zinc-blende InBi by SevenNet-0 (machine-learned potential) → bulk modulus B 33 GPa
TiMoS3Se [P3m1] by MACE-MPA-0 (machine-learned potential) (remark: doubtful: it includes the strain energy of another functional's geometry) → ΔH_f -0.9 eV atom⁻¹
In3Ag5O4 [C2/m] by DFT (PBE) → atomic volume 20 Å³ per atom
ordered In0.5Ga0.5P [P3m1] by AM05 → theoretical lowest direct band-gap energy E_dir 0.489 eV [measured: In0.5Ga0.5P (alloy, F-43m): band gap 1.9 eV (298 K, direct, random alloy (disordered Ga/In))]
Al4TeSeS2 [P3m1] by SevenNet-l3i5+D3(BJ) (machine-learned potential) → softest optical mode frequency at q = 0 (negative if unstable) 17.13 cm⁻¹
half-Heusler LiAuSb by PET-MAD-S 1.6 (machine-learned potential) → atomic volume 22 Å³ per atom
LiBiI4 [Imma], -1% biaxial strain in the (001) plane by r2SCAN meta-GGA → electron effective mass m* 0.38 m₀
Ba2BiTaO6 [P4/mmm] by r2SCAN meta-GGA → atomic volume 16 Å³ per atom
ordered Ge0.6Si0.4 [R3m], (100) biaxial strain, ε_∥ = +3%, ε_⊥ = 0 by DFT (PBEsol) → mean in-plane stress σ_∥ (positive = tensile) 5.145 GPa
TaVCN [Cm] by DFT (PBE) → electronic DOS in a window of about ±0.2 eV centered on the Fermi energy 0.672 states/eV per atom, average Fermi velocity 2.444 10⁵ m/s
GeSb [Fm-3m] by PET-OMat-S (machine-learned potential) → bulk modulus B 66 GPa
YPtIn [P-62m] by DFT (PBEsol) → electronic DOS in a window of about ±0.2 eV centered on the Fermi energy 0.667 states/eV per atom
15R-SiC, ε_biax = +0.5% in the (0001) plane by mBJ → directional harmonic mean hole mass ⟨1/m_h*⟩⁻¹ 0.612 m₀ [measured: unstrained SiC (phase not stated): hole mass 1 m_e]
PbCdSeTe [Pmm2] by PBE+D3(BJ) → directional harmonic mean hole mass ⟨1/m_h*⟩⁻¹ 0.538 m₀
B2 ZrRu [Pm-3m] by DFT (PBEsol) → length of lattice vector a 3.229 Å, density 9.486 g/cm^3, mean nearest-neighbour (NN) spacing 2.796 Å [measured: a = 3.253 Å (diffraction)]
ordered Ta0.5Nb0.5As [Imm2], ε_biax = +1% in the (001) plane by DFT (PBEsol) → theoretical energy gap 0.0 eV